LDA run on BaCa (#166) finished: ΔHf = 0.04 eV/atom
HSE06 run on PtSbTe (#31) finished: ΔHf = -0.49 eV/atom
PBEsol run on NaLi₂YP₂ (#164) finished: min. optical phonon freq. at Γ (imag. as negative) = 139.2 cm⁻¹
HSE06 run on Cs₂HfBr₅I (#107), +2% uniaxial strain parallel to [110] finished: calculated energy gap = 3.77 eV
r2SCAN-L run on CsBrF₂ (#166) finished: calculated energy gap = 3.21 eV
BEEF-vdW run on TaMoRu₄Rh₂ (#123) finished: calculated energy gap = 0.00 eV
PBEsol run on Ti₃Pt₂PdIn₂Al (#38) finished: calculated energy gap = 0.00 eV
PBEsol run on monoclinic Ga2S3 (Cc), -0.5% uniaxial strain along [010] finished: strain energy per atom = 0.088 meV atom⁻¹, uniaxial tensile stress (negative in compression) = -0.265 GPa
r2SCAN run on K₂AcYSe₄ (#10) finished: cell length a = 7.617 angstrom, lattice constant b = 4.389 angstrom, unit-cell edge length c = 8.048 angstrom, density ρ = 4.616 g/cm^3, nearest-neighbor distance averaged over all atoms = 3.053 angstrom, conventional unit cell angle β = 108.3 degrees
optB86b-vdW run on CaLaGaSi (Amm2) finished: atomic volume = 25.5 Å³/atom
PET-MAD-S 1.6 (machine-learned potential) run on ZnHfN2 (I-42d) finished: atomic volume = 13.3 Å³/atom
PET-OMAD-S (machine-learned potential) run on In3As2Sb (Cmc21) (remark: without LO-TO splitting) finished: top zone-centre optical mode = 212 cm⁻¹
HSE06 run on LaPtBiO₆ (#149) finished: min. optical phonon freq. at Γ (imag. as negative) = 104.1 cm⁻¹
r2SCAN run on orthorhombic CaGeO₃ perovskite, +1% strain along the [001] axis, no transverse cell relaxation (remark: without LO-TO splitting) finished: top zone-centre optical mode = 782 cm⁻¹
PBEsol run on Zn₂Si₂PSb₃ (#5) finished: ΔHf = -0.01 eV/atom
LDA run on YTaO4 (I-4m2) finished: atomic volume = 14.3 Å³/atom; vs lab value: YTaO4 (P2/c): volume = 12.21 Å³/atom (diffraction)
PET-OMat-S (machine-learned potential) run on IrAl₄ (#166) (remark: without LO-TO splitting) finished: top zone-centre optical mode = 389 cm⁻¹
rev-vdW-DF2 run on Ti6PtPd (Pm-3) finished: ΔHf = -0.51 eV/atom
r2SCAN+SOC run on Y3AuZn2 (P4/mmm) finished: atomic volume = 22.7 Å³/atom
N12 run on Ir₃Rh (#221) (remark: without LO-TO splitting) finished: top zone-centre optical mode = 207 cm⁻¹
HSE06 run on Ge₃SeTe₂ (#15) finished: calculated direct band gap = 0.510 eV
BEEF-vdW run on Mo2RuIr5Al4 (I4/mmm), +0.8% uniaxial strain along [100] finished: near-Fermi-level density of states (DOS, window half-width ≈ 0.4 eV) = 0.327 states/eV per atom
r2SCAN+D3(BJ) run on Cu2ScInW4O16 (C2) finished: electron effective mass m* = 2.42 mₑ
MVS run on wurtzite ZnO (#186), biaxially strained by +1.6% in the (11-20) plane finished: calculated direct band gap = 1.392 eV; vs lab value: unstrained ZnO (P63mc): band gap = 3.25 eV (direct)
PBEsol run on Mg₂CdPt₃Zn₂ (#71) finished: atomic volume = 15.3 Å³/atom
r2SCAN run on B₃As₂Sb (#119), under +2.25% shear between [001] and [110] finished: strain energy per atom = 3.201 meV atom⁻¹, shear component of the stress tensor = 3.011 GPa
PBEsol run on Zn₇Se₂Te₅ (#160) finished: hole effective mass mh* harmonically averaged over directions = 0.209 mₑ
PBEsol run on PbHg₄Se₅ (#44) finished: hole effective mass mh* harmonically averaged over directions = 1.700 mₑ
r2SCAN run on Cu₂ZnSnSe₃S (#8) finished: cell length a = 7.919 angstrom, lattice constant b = 7.964 angstrom, unit-cell edge length c = 6.886 angstrom, density ρ = 5.418 g/cm^3, nearest-neighbor distance averaged over all atoms = 2.362 angstrom, conventional unit cell angle β = 125.0 degrees
EV93 run on Cs₃K₃Br₂ClI₃ (#8) finished: orientationally averaged electronic relative permittivity εr,∞ = 2.553, mean long-wavelength refractive index = 1.598
r2SCAN run on Pt₃Al (#221), biaxially strained by +1.6% in the (110) plane finished: calculated energy gap = 0.00 eV
HSEsol run on PtAg₃ (#221), +3% uniaxial strain parallel to [111] (remark: doubtful: differences from other cells or methods may come from unequal k-meshes, smearings or other settings) finished: min. optical phonon freq. at Γ (imag. as negative) = 109.4 cm⁻¹